Calculated properties

Calculations on Ca₂NCl (R-3m, rhombohedral) (-1% uniaxial strain along [0001]) with PET-OMAD-S (machine-learned potential) yield a volume per atom of 18.3 Å³/atom.

Calculations on Te (Pm-3m, cubic) (-2.4% biaxial strain in the (001) plane) with GGA-PBEsol yield a mean magnitude of the group velocity on the Fermi surface of 15.91 10⁵ m/s and an average in-plane normal stress (+ tensile, − compressive) of -2.991 GPa.

Calculations on Al₄NPAs₂ (I-4, tetragonal) with r²SCAN yield a calculated VBM–CBM gap of 1.29 eV.

With SevenNet-l3i5 (machine-learned potential), we obtain for PbSi₂CGe₂ (Imm2, orthorhombic) an isotropic shear modulus μ (Hill approximation) of 21.86 GPa, a modulus of elasticity (Hill average) of 58.79 GPa, a ν_H of 0.345, a speed of sound (longitudinal, polycrystalline) of 4.033 km s⁻¹, a v_t (polycrystal) of 1.963 km s⁻¹ and a Debye temperature from elastic wave velocities of 239.8 K.

Calculations on NbSiC₂ (P3m1, trigonal) with LDA (remark: doubtful: it includes the strain energy of another functional's geometry) yield an E_f of 0.05 eV/atom.

Calculations on LiBSe2 (Cm) with GGA-PBEsol yield a length of lattice vector a of 7.717 Å, a b-axis lattice constant of 3.327 Å, a unit-cell parameter c of 6.184 Å, a calculated density of 3.801 g/cm³, an average nearest-neighbour interatomic distance of 2.076 Å and a conventional unit cell angle β of 104.8 degrees.

With rSCAN, we obtain for Pd₂Ni₆Ge₇Si (Pm, monoclinic) (-0.5% biaxial strain in the (001) plane) a DOS within ~0.4 eV of E_F of 0.297 states/eV per atom.

With AM05, we obtain for ZrS₂ (P2₁/c, monoclinic) (remark: doubtful: it includes the strain energy of another functional's geometry) a relative energy E_rel (reference: P42/nmc structure) of -169.3 meV/atom.

Calculations on FeB-type YNi (+2.25% biaxial strain in the (100) plane) with GGA-PBEsol yield a length of lattice vector a of 6.841 Å, a b-axis lattice constant of 4.158 Å, a unit-cell parameter c of 5.520 Å, a calculated density of 6.244 g/cm³, an average nearest-neighbour interatomic distance of 2.678 Å and a minimum distance from Ni to its nearest neighbors of 2.537 Å. In experiments on YNi (Pnma), a = 7.12 Å (single crystal, single-crystal rotation and Weissenberg X-ray photographs, on the paper's own axes).

Calculations on HT-clinoenstatite MgSiO₃ (at 2.5 GPa) with GGA-PBEsol yield a volume per atom of 10.6 Å³/atom. Experimentally, MgSiO3 (Pbca) at ambient pressure has a volume of 10.39 Å³/atom (diffraction).

Calculations on NiBN₂ (P-6m2, hexagonal) with LDA yield a DOS within ~0.2 eV of E_F of 0.432 states/eV per atom.

With PET-OMat-S+D3(BJ) (machine-learned potential), we obtain for Mo₂Se₃Te (P3m1, trigonal) (P3m1 order with 15% unlike pairs) a volume per atom of 20.8 Å³/atom.

With HSE, we obtain for antifluorite K₂Te (at 4 GPa) a calculated VBM–CBM gap of 3.31 eV.

With GFN1-xTB (tight binding), we obtain for WSi₃C₄ (P3m1, trigonal) (remark: doubtful: the cell is unstable against strain in DFT) a C44 of 68.14 GPa, a ν_H of 0.307, a speed of sound (longitudinal, polycrystalline) of 7.338 km s⁻¹, a v_t (polycrystal) of 3.870 km s⁻¹ and a Debye temperature from elastic wave velocities of 564.8 K.

With GGA-PBE, we obtain for a 2D form of Pb₂SSe a calculated VBM–CBM gap of 1.35 eV.

Calculations on cubic perovskite NaTaO₃ with GGA-PBE yield a volume per atom of 12.6 Å³/atom. When it is measured, the volume is 12.15 Å³/atom (diffraction).

Calculations on wolframite-type ScNbO4 (P2/c) (+1% biaxial strain in the (001) plane) with LDA yield a calculated smallest direct gap of 3.532 eV. In the lab, unstrained ScNbO4 (monoclinic wolframite-type, P2/c) shows a band gap of 4.8 eV (powder, UV-vis diffuse reflectance).

With GGA-PBE, we obtain for KZn₂ (Fd-3m, cubic) a calculated VBM–CBM gap of 0.00 eV.

With GGA-PBEsol, we obtain for Zr₄MoC₅ (R-3m, rhombohedral) (+2.4% uniaxial strain along [0001]) a volume per atom of 12.3 Å³/atom.

With GGA-PBEsol, we obtain for epsilon-FeSi-type NiSi (+2% uniaxial strain along [001]) a DOS within ~0.2 eV of E_F of 0.348 states/eV per atom.

With GGA-PBEsol, we obtain for SnHgSeTe (Pmm2, orthorhombic) an E_f of -0.20 eV/atom.

Calculations on Ba₃Ti₂SnO₉ (Cmmm, orthorhombic) with optB88-vdW yield a calculated smallest direct gap of 2.414 eV.

Calculations on Ga₃SbAs₂ (P3m1, trigonal) with GGA-PBEsol (remark: doubtful) yield a C13 of 30.27 GPa, a C33 of 127.9 GPa and a C44 of 33.49 GPa.

With PET-OMAD-S (machine-learned potential), we obtain for Ag3NbSe4 (Ima2) a volume per atom of 24.6 Å³/atom.